DFT (PBEsol) gives a zinc-blende indium mononitride(110) slab (7.1 Å thick film) an electron affinity (EA) of 4.69 eV. Experiment gives InN (P63mc) an electron affinity of 5.8 eV (approximate).
DFT (PBE) predicts that a SiGe(100) slab [Pmma] (H-terminated 9.8 Å slab) has an electron affinity (EA) of 3.44 eV.
PW91 predicts that an In2AlN3(100) slab [Cmc2_1] (10.2 Å thick film) has an electron affinity (EA) of 4.12 eV.
PBE+D3(BJ) predicts that the (110) surface of zinc-blende GaP [F-43m] (9.6 Å film) has an electron affinity (EA) of 4.32 eV. Experimentally, it has an electron affinity of 3.74 eV ((110) face, photoemission ionisation energy less the band gap).
DFT (PBE) gives a MgLiBi(110) slab [F-43m] (9.3 Å thick film) (remark: doubtful: the cells may differ in a second way, such as a distortion that only some of them made, so their differences needn't come from the stated change) an electron affinity (EA) of 3.31 eV.
WC predicts that the (001) surface of TiO2 [Pnma] (4.5 Å film) has an electron affinity (EA) of 3.99 eV. Measurements on TiO2 (rutile, P42/mnm) find an electron affinity of 4 eV (single crystal, derived from Au barrier height, assuming effective mass 9 m0, Au Schottky barrier).
PBE0@PBE gives a CuPt-ordered InGaP2(11-20) slab (6.0 Å thick film) an electron affinity (EA) of 4.20 eV.
DFT-LDA predicts that the (11-20) surface of ScAlO3 [R3c] (7.6 Å film) has an electron affinity (EA) of 3.28 eV.
DFT (PBE) predicts that a rock-salt lithium iodide(110) slab (4.3 Å thick film) has an electron affinity (EA) of 2.18 eV. When LiI (Fm-3m) is measured, the electron affinity is 1.4 eV.
DFT (PBE) gives the (010) facet of diyttrium trichloride (Y2Cl3) [C2/m] (3.8 Å thick film) an electron affinity (EA) of 2.85 eV.
DFT-LDA predicts that an atomically thin sheet of HfSnS4 [C2/m] (2L) has an electron affinity (EA) of 6.53 eV.
DFT (PBEsol) predicts that a Ga2Al3P2As3(11-20) slab [R3m] (5.9 Å thick film) has an electron affinity (EA) of 5.10 eV.
HSE06@PBE gives a CdSnMoO6(11-20) slab [P312] (8.0 Å thick film) an electron affinity (EA) of 5.08 eV.
r²SCAN+D3(BJ) predicts that an atomically thin sheet of ScHO2 [Cmc2_1] (1L) has an electron affinity (EA) of 0.69 eV.
PBE0@PBE gives an InGaAlAs3(010) slab [Imm2] (10.3 Å thick film) an electron affinity (EA) of 3.63 eV.
r2SCAN meta-GGA predicts that an IrSbTe(010) slab [Pca2_1] (12.8 Å thick film) has an electron affinity (EA) of 4.51 eV.
HSE06@PBE predicts that the (010) surface of SnHfS3 [Pnma] (3.7 Å film) has an electron affinity (EA) of 3.65 eV.
HSEsol gives an atomically thin sheet of NiPO3 [C2/m] (2L) (remark: not the ground state) an electron affinity (EA) of 4.89 eV.
DFT (PBE) gives a zinc-blende gallium mononitride(110) slab (6.4 Å thick film) an electron affinity (EA) of 4.25 eV. When GaN (P63mc) is measured, the electron affinity is 4.1 eV.
HSE06 hybrid DFT gives a KMo3S3(0001) slab [P6_3/m] (4.4 Å thick film) an electron affinity (EA) of 3.69 eV.
DFT-LDA predicts that a sheet of Al2Cl5F (remark: doubtful) has an electron affinity (EA) of 2.39 eV.
r2SCAN meta-GGA predicts that a Ga2AlAsSb2(100) slab [Imm2] (8.6 Å thick film) has an electron affinity (EA) of 4.14 eV.
DFT (PBEsol) gives a GeCSi6(010) slab [Cm] (3.7 Å thick film) an electron affinity (EA) of 4.28 eV.
r2SCAN meta-GGA predicts that a M'-type yttrium orthotantalate(010) slab (5.5 Å thick film) has an electron affinity (EA) of 2.82 eV.
DFT-LDA gives a sheet of InS [P-6m2] (1 layer) an electron affinity (EA) of 4.89 eV.
DFT (PBE) gives an In3AsSb2(11-20) slab [P3m1] (9.0 Å thick film) an electron affinity (EA) of 3.90 eV.
DFT-LDA gives an atomically thin sheet of ScAgP2S6 [P-31c] (2L) an electron affinity (EA) of 4.32 eV.
DFT (PBEsol) gives a GaBSb2(11-20) slab [R3m] (4.0 Å thick film) an electron affinity (EA) of 4.16 eV.
r²SCAN+D4 gives a HgZn4Se4Te(100) slab [Imm2] (8.4 Å thick film) an electron affinity (EA) of 4.20 eV.
rev-vdW-DF2 predicts that a zinc-blende ZnS(110) slab (9.5 Å thick film) has an electron affinity (EA) of 3.91 eV. Measurements on the (110) surface of ZnS (F-43m) find an electron affinity of 3.8 eV ((110) face, photoemission ionisation energy minus band gap).
PBE+D3 predicts that an atomically thin sheet of β-gallium monoselenide [P6_3/mmc] (4L) has an electron affinity (EA) of 3.91 eV. Experiment gives GaSe (phase not stated) an electron affinity of 3.35 eV.
DFT-LDA gives the (11-20) surface of Pb2SnCd2S5 [R3m] (6.0 Å film) an electron affinity (EA) of 4.64 eV.